First-principles data

According to HSE06 hybrid DFT, hexagonal Al₂Ag₃Sr in P6/mmm (uniaxially strained by -1.5% along [0001]) has an atomic volume of 20.9 Å³ per atom.
According to r2SCAN meta-GGA, monoclinic Al₂HfF₈ in C2/m (+1% equibiaxial strain in (010)) has an atomic volume of 13.4 Å³ per atom.
At the r2SCAN meta-GGA level, TiHfCr in Imma shows an atomic volume of 16.6 Å³ per atom.
According to SevenNet-0 (machine-learned potential), MnPd2Al4 in R-3m has an atomic volume of 15.4 Å³ per atom.
According to DFT (PBEsol), monoclinic SrCF in C2/m (-4.5% equibiaxial strain in (001)) has an atomic volume of 16.5 Å³ per atom.
At the r2SCAN meta-GGA level, orthorhombic Mo₃WNb₃ in Fmm2 (uniaxially strained by -1.5% along [010]) shows an atomic volume of 16.5 Å³ per atom.
At the DFT-LDA level, monoclinic C₄H₄I₂HgN₂ in C2/c (remark: doubtful: it relaxed to a cell whose proportions differ from the given one's by over 8%) shows an atomic volume of 15.2 Å³ per atom.
As measured, C2H18CdN2O12S2 (P-1) at ambient pressure has a volume of 9.09 Å³/atom (293 K, diffraction). According to PET-OMAD-S+D3(BJ) (machine-learned potential), triclinic C₂H₁₈CdN₂O₁₂S₂ in P1̄ (P = 1.5 GPa) has an atomic volume of 8.4 Å³ per atom.
At the PET-OMat-S (machine-learned potential) level, LaLuO3 in P3m1 (-0.8% biaxial strain in the (11-20) plane) shows an atomic volume of 14.6 Å³ per atom.
According to DFT (PBEsol), tetragonal Ag₅ZrMg₄ in P4/mmm has an atomic volume of 17.9 Å³ per atom.
At the DFT (PBEsol) level, trigonal Cu₇CdO₈ in P3m1 (-1% equibiaxial strain in (0001)) shows an atomic volume of 11.5 Å³ per atom.
At the MACE-MPA-0 (machine-learned potential) level, orthorhombic SbAlPAs in Pmm2 shows an atomic volume of 26.2 Å³ per atom.
At the HSE06 hybrid DFT level, tetragonal Au₂SrO₂ in I4₁/amd shows an atomic volume of 17.8 Å³ per atom.
Experiment gives unstrained NbTe4 (P4/mcc) a volume of 27.67 Å³/atom (diffraction). At the DFT (PBEsol) level, tetragonal NbTe₄ (niobium tetratelluride) in P4/mcc (-0.75% equibiaxial strain in (100)) shows an atomic volume of 28.4 Å³ per atom.
According to DFT (PBEsol), tetragonal Zr₄CoN₅ in I4/m (remark: not the ground state) has an atomic volume of 11.4 Å³ per atom.
At the PET-OMat-S (machine-learned potential) level, CoPt6Pd5 in Cmmm shows an atomic volume of 15.1 Å³ per atom.
At the HSE06 hybrid DFT level, Sr2PtAuGa12 in I4/mmm (+2% biaxial strain in the (100) plane) shows an atomic volume of 20.4 Å³ per atom.
According to MS-PBEl, tetragonal Al₇Ni₃Pt₂Ir₂ in P4/mmm has an atomic volume of 13.0 Å³ per atom.
At the r2SCAN meta-GGA level, monoclinic ordered Cu₂GeSe₁.₅S₁.₅ in Pm shows an atomic volume of 21.4 Å³ per atom.
Measurements on BaAg2SnSe4 (I222) find a volume of 27.81 Å³/atom (298 K, diffraction). According to DFT (PBEsol), BaAg2SnSe4 in P-42c has an atomic volume of 26.5 Å³ per atom.
At the r2SCAN+D3(BJ) level, orthorhombic AlInS₂Se in Cmc2₁ (+3% equibiaxial strain in (010)) shows an atomic volume of 24.1 Å³ per atom.
According to rVV10, tetragonal Ge₂Sn₃ZnO₆ in P4mm (P = 2 GPa) has an atomic volume of 16.0 Å³ per atom.
According to DFT (PBEsol), cubic SnTi₃ in Pm3̄m (-0.8% equibiaxial strain in (001)) has an atomic volume of 17.3 Å³ per atom.
When Ca2AsI (R-3m) is measured, the volume is 31.10 Å³/atom (diffraction). At the SCAN level, trigonal Ca₂AsI in P3m1 shows an atomic volume of 34.3 Å³ per atom.